r2SCAN run on Sc2Ru3Ni3C2 (P-4m2), +2% biaxial strain in the (001) plane finished: electronic density of states near the Fermi level (within about 0.2 eV) = 0.613 states/eV per atom, energy relative to the unstrained structure = 11.69 meV per atom, mean biaxial stress (tension positive) = 7.382 GPa
PBE run on cubic Laves phase HfNi2 (remark: doubtful: it includes the strain energy of another functional's geometry) finished: E_form = -0.5 eV atom⁻¹
rev-vdW-DF2 run on GaN (P-6m2) finished: incompressibility = 88 GPa; vs measured: GaN (P63mc): bulk modulus = 202.4 GPa (experimental value quoted from Tsuchiya et al.)
EAM (force field) run on L12 NiAu3, +3% uniaxial strain along [110], other dimensions held finished: energy relative to the unstrained structure = 9.135 meV per atom, axial stress under uniaxial loading (tensile positive) = 5.951 GPa
WC run on cubic ZrC finished: electronic density of states near the Fermi level (within about 0.2 eV) = 0.153 states/eV per atom, mean Fermi velocity ⟨v_F⟩ = 5.593 10⁵ m/s
GFN1-xTB (tight binding) run on Ga4SbAs3 (P-43m), +3% uniaxial strain along [110] finished: energy relative to the unstrained structure = 4.706 meV per atom, axial stress under uniaxial loading (tensile positive) = 1.956 GPa
PBEsol run on Ni3Fe (I4/mmm), +2.4% biaxial strain in the (001) plane, other dimensions held finished: average nearest-neighbor distance = 2.494 Å, shortest center-to-vertex distance in the Ni coordination polyhedron = 2.494 Å, longest Ni bond length in the first coordination shell = 2.523 Å
HSE06@PBE run on tetragonal CaC2 finished: theoretical direct gap E_g,dir = 3.765 eV